First-principles data

HgSnAs$_{2}$ (I$\bar{4}$2d) by hybrid DFT (HSE06) => formation energy -0.08 eV per atom
MgY$_{3}$Ga$_{2}$ (P4/mmm) by DFT (r2SCAN) => volume 24.2 Å³ per atom
NiAu$_{2}$In$_{4}$ (R$\bar{3}$m) by hybrid DFT (HSE06) => lowest optical phonon at the zone centre (negative if imaginary) 55.92 cm⁻¹
SiO$_{2}$ (R32), 20 GPa by OFR2 => theoretical smallest direct gap 4.638 eV; vs observed: SiO2 (P42/mnm) at ambient pressure: optical gap = 8.75 eV (single crystal, 290 K, optical absorption threshold)
Ni$_{4}$TiGe$_{3}$ (Im$\bar{3}$m) by DFT (r2SCAN) (remark: without LO-TO splitting) => highest zone-center phonon 267 cm⁻¹
CaPtWO6 (P312), on the lattice of SrPtWO6 by hybrid DFT (HSE06) => theoretical smallest direct gap 3.576 eV
TiTaCN (P31m) by HSEsol => theoretical band gap 0.00 eV
Sr$_{2}$CN$_{2}$F$_{2}$ (P$\bar{3}$m1) by optPBE-vdW => volume 17.3 Å³ per atom
ordered Al$_{0.5}$Ga$_{0.5}$Te (Cm) by DD-PBE0 => theoretical band gap 1.98 eV
Ga2AlNP2 (I-4m2), +3% uniaxial strain along [001] by MS-PBEl => volume 17.5 Å³ per atom
Y$_{2}$SeS$_{2}$ (C2/c) by DFT (r2SCAN) => volume 27.2 Å³ per atom
PdNiCu$_{4}$ (P4/mmm) by HSEsol+SOC => volume 11.7 Å³ per atom